Computed values

[LDA (VWN)] NbZrCN in P4/mmm, No. 123, -0.5% isotropic strain within the (001) plane: electronic DOS in a window of about ±0.2 eV centered on the Fermi energy = 0.353 states/eV per atom, mean carrier speed at the Fermi energy = 7.949 10⁵ m/s
[PET-OMat-S (machine-learned potential)] chromium manganese germanide CrMn3Ge4 in R3, No. 146: c44 = 85.27 GPa
[DFT (PBEsol)] RhCoAu2 in C2/m: electronic DOS in a window of about ±0.2 eV centered on the Fermi energy = 1.248 states/eV per atom, mean carrier speed at the Fermi energy = 2.797 10⁵ m/s, spin polarisation near the Fermi level = -60.26 %, largest local magnetic moment (spin contribution) = 1.917 μ_B
[r2SCAN meta-GGA] hafnium tantalum nitride HfTaN in Pm, No. 6: electronic DOS in a window of about ±0.4 eV centered on the Fermi energy = 0.313 states/eV per atom
[MACE-MPA-0 (machine-learned potential)] Fe-Co-Pd compound Fe5Co2Pd3 in P4/mmm, No. 123: incompressibility = 163 GPa
[DFT (PBEsol)] Ti5C2N3 in I4/mmm: lattice parameter a = 2.997 Å, cell parameter along the c axis = 21.20 Å, theoretical density = 5.329 g/cm^3, mean nearest-neighbour (NN) spacing = 2.113 Å, distance from carbon to the closest atom in its first coordination shell = 2.107 Å, largest C–ligand distance in the first coordination shell = 2.127 Å
[B3PW91] rock-salt KCl in Fm-3m: theoretical energy gap = 7.04 eV; vs observed: band gap 8.4 eV (rocksalt)
[DFT (PBE)] orthorhombic TaNaO3 in Pnma, No. 62, uniaxially strained by +1% along [001]: largest Ta–ligand distance in the first coordination shell = 2.002 Å, average transverse strain = -0.162 %
[DFT-LDA] aluminum antimonide AlSb in Pa-3, No. 205 (remark: doubtful: it includes the strain energy of another functional's geometry): enthalpy of formation = -0.06 eV atom⁻¹; vs observed: AlSb (F-43m): formation enthalpy -50.2 kJ/mol
[DFT (PBE)] GeSi3 in R3m, No. 160, P = 4 GPa: volume per atom = 20.2 Å^3/atom
[r2SCAN meta-GGA] zirconium tin sulfide ZrSn3S8, nanosheet: VBM depth below vacuum = 6.97 eV
[PBE+D3] MgCdNF in P3m1, +3% biaxial strain in the (0001) plane: theoretical energy gap = 0.00 eV
[r2SCAN meta-GGA] pyrochlore AgSbO3: enthalpy of formation = -1.15 eV atom⁻¹
[DFT (PBE)] alpha-WSi2, uniaxially strained by -1.5% along [100]: lowest zone-center optical phonon frequency (negative if imaginary) = 258.1 cm⁻¹
[r2SCAN+rVV10] In3B3N4P2 in P3m1: electronic DOS in a window of about ±0.4 eV centered on the Fermi energy = 0.262 states/eV per atom
[DFT-LDA] GeSi5 in P3m1: theoretical lowest direct band-gap energy E_dir = 1.377 eV
[PET-OMat-S+D3(BJ) (machine-learned potential)] GeSSe in Cc, No. 9 (remark: doubtful: it relaxed to a cell whose proportions differ from the given one's by over 8%): energy relative to the I212121 ordering = 1.872 meV per atom
[Stillinger-Weber (force field)] cadmium mercury telluride Cd4HgTe5 in I-4, No. 82, +1% isotropic strain within the (001) plane: volume per atom = 34.2 Å^3/atom
[AM05] lithium hafnium molybdenum oxide Li2HfMoO6 in R3, No. 146: enthalpy of formation = -2.49 eV atom⁻¹
[PBE+D3(BJ)] Mo2W2S7Se in P3m1, No. 156: incompressibility = 63 GPa
[DFT-LDA] FeRb4SbCl12 in P4/mmm, No. 123, -2% isotropic strain within the (001) plane: electronic DOS in a window of about ±0.4 eV centered on the Fermi energy = 0.275 states/eV per atom, spin polarisation near the Fermi level = 12.46 %, largest local magnetic moment (spin contribution) = 3.835 μ_B
[rev-vdW-DF2] magnesium tin oxide MgSnO2 in P4mm, No. 99: volume per atom = 18.0 Å^3/atom
[DFT (PBE)] hafnium aluminum carbide Hf5Al2C3 in R-3m, No. 166, -3.6% isotropic strain within the (0001) plane: theoretical energy gap = 0.00 eV
[PBE+rVV10L] Ga4Se3Te3 in P2/m, No. 10 (remark: doubtful: it includes the strain energy of another functional's geometry): enthalpy of formation = -0.28 eV atom⁻¹
[PET-OMat-S (machine-learned potential)] lithium lanthanum cadmium arsenide LiLaCdAs2 in Pmmm, No. 47: Hill-averaged shear modulus G_H = 27.79 GPa, VRH-averaged elastic modulus E = 71.23 GPa, ν_VRH = 0.282, longitudinal wave speed c_L in a polycrystal = 3.873 km s⁻¹, v_t (polycrystal) = 2.135 km s⁻¹, θ_D from elastic constants = 251.9 K
[DFT (PBEsol)] PdTi3Ge2Si2 in Pm: theoretical energy gap = 0.00 eV
[r2SCAN meta-GGA] TiTaAl2 in C2/m, -1.5% uniaxial strain along [010]: largest Ta–ligand distance in the first coordination shell = 2.882 Å
[PET-OMat-S+D3(BJ) (machine-learned potential)] HgSnS3 in R-3: Hill-averaged shear modulus G_H = 14.66 GPa, VRH-averaged elastic modulus E = 39.74 GPa, c11 = 113.1 GPa, c12 = 54.25 GPa, c13 = 22.28 GPa, c33 = 46.05 GPa
[DFT (PBE)] cadmium mercury oxide Cd3HgO4 in C2/m, No. 12: volume per atom = 14.4 Å^3/atom
[r2SCAN meta-GGA] Nb-Mo-Ru compound Nb2MoRu9 in P4/mmm, No. 123, -4.5% isotropic strain within the (110) plane: ε_⊥ (normal to the (110) plane) = 3.879 %
[DFT (PBEsol)] ZrO2 in Pca21: lattice parameter a = 5.258 Å, cell parameter along the b axis = 5.054 Å, cell parameter along the c axis = 5.074 Å, theoretical density = 6.070 g/cm^3, mean nearest-neighbour (NN) spacing = 2.068 Å; vs observed: a = 5.26, b = 5.068, c = 5.077 Å (diffraction, on the paper's own axes); ZrO2 (phase not stated): density 6.1 g/cm³ (ceramic, approximate value)
[MACE-MPA-0 (machine-learned potential)] sidorenkite (MnNa3CPO7), uniaxially strained by +2% along [001]: volume per atom = 12.6 Å^3/atom; vs observed: unstrained MnNa3CPO7 (P21/m): volume 12.04 Å³/atom (diffraction)